DFT results

L10 CoPt (under uniaxial strain of +1% in the [001] direction, other dimensions fixed) was studied in optB88-vdW, where its density of states N(E) averaged over approximately EF ± 0.2 eV equals 1.142 states/eV per atom, its mean Fermi velocity ⟨vF⟩ equals 3.666 10⁵ m/s, its spin polarization ratio near the Fermi energy equals -65.27 %, its maximum local spin moment equals 1.830 μ_B, its elastic strain energy equals 1.149 meV/atom and its uniaxial stress (+ tensile, − compressive) equals 2.959 GPa. Experiment gives CoPt (P4/mmm) an ordered moment of 1.7 μB (for Co, on a powder).

Within rev-vdW-DF2, trigonal PbSiP2 in P3m1 (ε_biax = -4.5% in the (0001) plane, all other strains zero) is found to have a density of states N(E) averaged over approximately EF ± 0.2 eV of 0.301 states/eV per atom, a mean Fermi velocity ⟨vF⟩ of 3.531 10⁵ m/s, an elastic strain energy of 43.42 meV/atom and a half-trace of the in-plane stress tensor (compression negative) of -5.690 GPa.

Within PBEsol+DMFT, monoclinic Mg2CrN3 in C2/c is found to have a long-time d-shell moment in the paramagnet (maximum over sites) of 1.018 μ_B, a maximum instantaneous local moment of a d shell of 1.923 μ_B and a ratio of the quasiparticle effective mass to the band mass of 3.312.

A sheet of InSe (-0.8% uniaxial strain along a shortest lattice vector) was studied in PBEsol+D3(BJ), where its CBM effective mass equals 0.18 mₑ.

tetragonal Cs2HfClBr5 in I4mm (fixed Cs2TiClBr5 cell) was studied in HSE06, where its computed direct band gap equals 4.373 eV.

Within DD-RSH-CAM, triclinic C7H6N4Se in P-1 is found to have a computed direct band gap of 4.333 eV.

Within HSE06+D3(BJ), monoclinic Sn2TiTe6 in C2/m is found to have a density of states N(E) averaged over approximately EF ± 0.2 eV of 0.439 states/eV per atom.

Within PBEsol, K4LiCuAsBi in Cm is found to have a CBM effective mass of 0.18 mₑ.

hexagonal Ti3Co3Ge2Si in P-62m (uniaxial strain ∥ [11-20]: -3%) was studied in PBEsol, where its density of states N(E) averaged over approximately EF ± 0.2 eV equals 0.752 states/eV per atom, its maximum local spin moment equals 0.000 μ_B, its elastic strain energy equals 8.539 meV/atom and its uniaxial stress (+ tensile, − compressive) equals -7.283 GPa.

orthorhombic Pb2SnS3 in Amm2 was studied in r2SCAN+rVV10, where its a equals 12.57 Å, its cell length b equals 4.113 Å, its unit-cell edge length c equals 11.69 Å, its density equals 6.918 g/cc, its average nearest-neighbor distance equals 2.652 Å and its minimum first-shell distance around Sn equals 2.532 Å.

tetragonal ordered Hf0.5Zr0.5Si in P4/mmm was studied in r²SCAN, where its wavenumber of the lowest-lying optical phonon at the Brillouin zone centre (negative if imaginary) equals 99.42 cm⁻¹.

Within HSE06, HfO2 in P42/nmc (+1.6% uniaxial strain along [110]) (remark: doubtful) is found to have a direction-averaged hole mass mh (harmonic mean) of 1.473 mₑ.

tetragonal Mn2Ir2Co2GaSi in P-4m2 was studied in PBEsol, where its bulk elastic modulus equals 243 GPa.

tetragonal ScNbP2 in P4/mmm was studied in OFR2, where its atomic volume equals 16.9 Å³/atom.

Within HSE06, orthorhombic Hf3B4 in Immm (at 10 GPa) is found to have a computed E_gap of 0.00 eV.

Within PBEsol, K2TcF6 in P-3m1 is found to have an atomic volume of 14.7 Å³/atom. When it is measured, the volume is 14.91 Å³/atom (213 K, diffraction).